{"formula": "GaSb, doped with 10^19.9 cm⁻³ Zn, grown at 700 °C with anion share 0.65 and 10^−1 bar of hydrogen, annealed at 400 °C", "xc": "VASP (PBEsol with hybrid band edges)", "remark": "in holes, at the solubility limit", "doping limit in cm⁻³ (log10)": 20.38}
{"formula": "Ca26TeS27", "sg": "I4/mmm", "xc": "r²SCAN", "net spin moment [Bohr magnetons per atom]": 0.0}
{"formula": "Rb2GeTeO6", "sg": "R3", "xc": "r²SCAN", "volume [Å^3/atom]": 15}
{"formula": "Th2ZnSb2N2", "sg": "P-4m2", "xc": "r²SCAN", "net spin moment [Bohr magnetons per atom]": 0.0}
{"formula": "NaLi2Ag", "sg": "P4/mmm", "xc": "LDA", "volume [Å^3/atom]": 19}
{"formula": "fluorite-type BaBr2", "xc": "r2SCAN+U ΔSCF", "Eu²⁺ Stokes shift [eV]": 0.10}
{"formula": "HfTeSe", "sg": "P3m1", "xc": "optB86b-vdW", "volume [Å^3/atom]": 28}
{"formula": "AcOI", "sg": "P4/nmm", "xc": "r2SCAN+D4", "net spin moment [Bohr magnetons per atom]": 0.0}
{"formula": "Rb26Si6O25", "sg": "P3", "xc": "r²SCAN", "calculated density [g/cc]": 3.75, "signed distance to the hull of all other phases (positive above) [meV/atom]": 30, "cohesive energy (E_coh) [eV/atom]": 4.14}
{"formula": "Y4CuSe3", "sg": "I4/mmm", "xc": "r2SCAN+rVV10", "volume [Å^3/atom]": 24}
{"formula": "RaBaPt2P2(10-1)", "sg": "P2_1", "xc": "r²SCAN", "surface energy [J/m²]": 0.7}
{"formula": "MnOBr", "sg": "Pmmn", "xc": "r2SCAN+rVV10", "calculated density [g/cc]": 4.73, "signed distance to the hull of all other phases (positive above) [meV/atom]": 76, "cohesive energy (E_coh) [eV/atom]": 4.17, "DOS at the Fermi level [per eV per atom]": 0.32}
{"formula": "rhombohedral YOF", "xc": "r2SCAN+rVV10", "volume [Å^3/atom]": 13, "experiment": "volume = 13.10 Å³/atom (diffraction)"}
{"formula": "Ba2ThN2", "sg": "P-3m1", "xc": "r2SCAN+rVV10", "formation energy [eV/atom]": -1.1}
{"formula": "LaNdAl6", "sg": "P-6m2", "xc": "r²SCAN", "calculated density [g/cc]": 4.25, "signed distance to the hull of all other phases (positive above) [meV/atom]": 3, "DOS at the Fermi level [per eV per atom]": 0.35}
{"formula": "PdS6Cl2", "sg": "R-3m", "case": "non-spin-polarized", "xc": "vdW-DF3-opt2", "calculated density [g/cc]": 2.43}
{"formula": "Cr3+-doped Cs2LiInF6 compressed to 4 GPa", "xc": "embedded-cluster CASCI(3,5) on r2SCAN orbitals", "²E doublet excited-state energy [eV]": 1.947, "E_Stokes(⁴T_2) [eV]": 0.377, "emission energy [eV]": 1.392}
{"formula": "La2Pt2InSnGe2(001)", "sg": "Immm", "xc": "BEEF-vdW, on RPBE's structures", "H adsorption energy (BEEF-vdW) [eV]": -0.12}
{"formula": "MnBi2", "sg": "I4/mcm", "xc": "r²SCAN", "calculated density [g/cc]": 10.37, "signed distance to the hull of all other phases (positive above) [meV/atom]": 123, "cohesive energy (E_coh) [eV/atom]": 2.50, "DOS at the Fermi level [per eV per atom]": 0.46}
{"formula": "CdSb2O6", "sg": "P42/mnm", "xc": "r2SCAN+rVV10", "formation energy [eV/atom]": -1.6}
{"formula": "SnMo6S8", "sg": "P2/m", "xc": "r²SCAN", "calculated density [g/cc]": 5.96, "signed distance to the hull of all other phases (positive above) [meV/atom]": 247, "cohesive energy (E_coh) [eV/atom]": 4.58, "DOS at the Fermi level [per eV per atom]": 0.38}
{"formula": "Si2ON2", "sg": "Cmc2_1", "xc": "HSE06", "net spin moment [Bohr magnetons per atom]": 0.0}
{"formula": "P-Cu2WS4", "xc": "HSE06+D3", "net spin moment [Bohr magnetons per atom]": 0.0}
{"formula": "MnGeTe2", "sg": "P4/mmm", "xc": "r2SCAN+rVV10", "net spin moment [Bohr magnetons per atom]": 0.0}
{"formula": "rock-salt VC", "sg": "Fm-3m", "xc": "r2SCAN+rVV10", "formation energy [eV/atom]": -0.6, "experiment": "formation enthalpy = -0.5229 eV/atom (298 K)"}
{"formula": "Ga2In2AsSb3 on InAs at −0.5% strain, cation first", "xc": "HSE06 with PBE spin-orbit shift and PBE potential alignment", "remark": "positive if it keeps its carrier in the second material", "valence band discontinuity [eV]": -0.554, "conduction band discontinuity [eV]": 0.377}
{"formula": "N-(trimethylgermyl)dimethylamine at a process temperature of 200 °C", "xc": "Our DFT code (PBE-D3)", "saddle-point energy on oxide [eV]": 0.00, "reaction energy on oxide [eV]": -0.55}
{"formula": "LiGaO2(010)", "sg": "Pmc2_1", "xc": "r2SCAN+rVV10", "ionisation energy I at the semilocal level [eV]": 6.47, "depth of the conduction band minimum below the vacuum level in semilocal DFT [eV]": 2.69}
{"formula": "10^20.7 cm⁻³ Nb-doped MoSe2 from growth at 800 °C and anion share 0.7", "xc": "VASP (PBEsol)", "log10 of the hole concentration in cm⁻³": 20.70, "acceptor ionization energy EA [eV]": 0.0840, "log₁₀ solid solubility (cm⁻³)": 20.97, "solute supersaturation Δμ [eV]": -0.165}
{"formula": "La3C2O2", "sg": "I4/mmm", "xc": "r2SCAN+rVV10", "volume [Å^3/atom]": 18}
{"formula": "4H polytype of SiC containing 10^19.65 Al dopant atoms/cm³ after 2000 °C growth in a 10^−1 bar hydrogen ambient with anion share 1 followed by annealing at 1200 °C", "xc": "VASP (PBEsol with hybrid band edges)", "remark": "hydrogen from H2 or its compound with the anion, whichever gives it the lower chemical potential", "log10 of the hole concentration in cm⁻³": 17.24, "log10(compensating charge concentration [cm^-3])": 16.71, "log₁₀ solid solubility (cm⁻³)": 20.11, "solute supersaturation Δμ [eV]": -0.343}
{"formula": "−1.2%-strained GaN heterostructure with five AlN and then three GaN monolayers, a top layer of MoN and indium in plane 2 of the channel", "xc": "Our DFT code (PBE)", "remark": "planes in order from the GaN", "sheet carrier concentration [10¹²/cm²]": 16.5, "mean barrier height ⟨ΦB⟩ [eV]": 1.37, "minimum buckling height of the nitride planes [Å]": 0.59, "2DEG depth z_2DEG [Å]": 3.82, "energy difference between subbands [eV]": 0.921}